Calculated properties

Within DFT-r2SCAN, NaBaTeF (space group P4/nmm) is found to have a static dielectric constant ε0 of 10.4. Within PET-OMAD-S+D3(BJ) (machine-learned potential), La5YO9 (space group P3m1) (remark: doubtful: it relaxed to a cell whose proportions differ from the given one's by over 8%) is found to have a modulus of rigidity (Hill average) of 87.91 GPa, a Young's modulus E in the Hill approximation of 224.0 GPa, a C11 of 368.3 GPa, a C12 of 118.8 GPa, a C13 of 120.0 GPa and a C33 of 161.3 GPa. AgInSe2 (space group R-3m) (+1.5% uniaxial deformation along [1-100]) was studied in DFT (LDA), where its DOS within ~0.2 eV of EF equals 0.197 states/eV per atom, its average vF equals 3.857 10⁵ m/s, its energy difference ΔE with respect to the unstrained lattice equals 1.045 meV per atom and its uniaxial normal stress (compression negative) equals 1.122 GPa. PbClI (space group P3m1) was studied in AFQMC, where its cohesive energy Ec equals 3.002 eV/atom. Within DFT-r2SCAN, MgYScHfO6 (space group R3) (biaxially strained by -3.6% in the (0001) plane, cell otherwise fixed) is found to have an energy difference ΔE with respect to the unstrained lattice of 44.87 meV per atom and a direction-averaged in-plane stress σip (positive for tension) of -17.72 GPa. Within DFT-HSE06, γ-Mg2GeO4 (+3% uniaxial deformation along [001]) (remark: without LO-TO splitting) is found to have a highest optical phonon frequency at Γ of 772 cm-1. When unstrained Mg2GeO4 (Fd-3m) is measured, the highest zone-centre phonon is 777 cm⁻¹ (powder, Raman). stannite Cu2HgSnS4 (+0.75% isotropic strain within the (001) plane) was studied in r2SCAN+SOC, where its energy difference ΔE with respect to the unstrained lattice equals 0.532 meV per atom and its direction-averaged in-plane stress σip (positive for tension) equals 0.531 GPa. InAl2NP2 (space group P3m1) was studied in DFT-PBEsol, where its K0 equals 96 GPa. Within DFT-HSE06, TiRhCuGa (space group F-43m) (+2.4% biaxial strain in the (111) plane) is found to have a computed band gap Eg of 0.00 eV. Zr3S4Te2 (space group P3m1) (-1% biaxial strain in the (0001) plane) was studied in HSE12s, where its computed band gap Eg equals 0.00 eV. Within PET-MAD-S 1.6+D3(BJ) (machine-learned potential), AgCuHgGeSe4 (space group I-4) (remark: without LO-TO splitting) is found to have a highest optical phonon frequency at Γ of 256 cm-1. Within PET-MAD-S 1.6 (machine-learned potential), MgHfF6 (space group R-3) is found to have a volume of 15.7 A^3/atom. CaLu2SbN (space group P4/mmm) was studied in HISS+SOC, where its DOS within ~0.2 eV of EF equals 0.631 states/eV per atom. ScInSSe (space group R3m) was studied in MACE-MPA-0 (machine-learned potential), where its minimum optical phonon frequency ω_min at the Γ point (imaginary modes negative) equals 45.50 cm-1. Cu3SbTe4 (space group I-42m) was studied in DFT-r2SCAN (remark: without LO-TO splitting), where its highest optical phonon frequency at Γ equals 173 cm-1. Within MS-PBEl, K2Cd2OSe2 (space group C2/m) (-3% isotropic strain within the (010) plane) is found to have a computed band gap Eg of 1.76 eV. RaAl2H6 (space group R3m) was studied in DFT-r2SCAN, where its formation energy from the elements equals -0.08 eV/atom. Li2BaBiP (space group I4mm) was studied in DFT-HSE06 (remark: doubtful), where its computed band gap Eg equals 0.22 eV. Within DFT-HSE06, HfTaPt10 (space group C2/m) (-3% isotropic strain within the (001) plane) is found to have a volume of 15.3 A^3/atom. MgRh2NiC (space group P4/mmm) (-1.6% isotropic strain within the (110) plane) was studied in WC, where its DOS within ~0.2 eV of EF equals 0.275 states/eV per atom, its energy difference ΔE with respect to the unstrained lattice equals 7.222 meV per atom and its direction-averaged in-plane stress σip (positive for tension) equals -5.866 GPa. Within DFT-r2SCAN, Na2TlPO4 (space group I-42m) is found to have a volume of 14.5 A^3/atom. Within PET-MAD-S 1.6+D3(BJ) (machine-learned potential), Mg3CdZn2Se6 (space group P3m1) is found to have a K0 of 53 GPa. Mo5Al (space group P2/m) was studied in HSEsol+SOC, where its DOS within ~0.4 eV of EF equals 0.661 states/eV per atom. Within HISS+SOC, Ta2NbCN2 (space group Pm) (+1.5% shear strain between [100] and [010]) is found to have a DOS within ~0.2 eV of EF of 0.162 states/eV per atom, an energy difference ΔE with respect to the unstrained lattice of 1.417 meV per atom and a stress in shear of 2.626 GPa.